Benchmark for Ag7CuAs4O14Cl (Cc)

Volume
- calculated, r²SCAN: 14.15 Å³/atom
- measured: 14.18 Å³/atom (diffraction)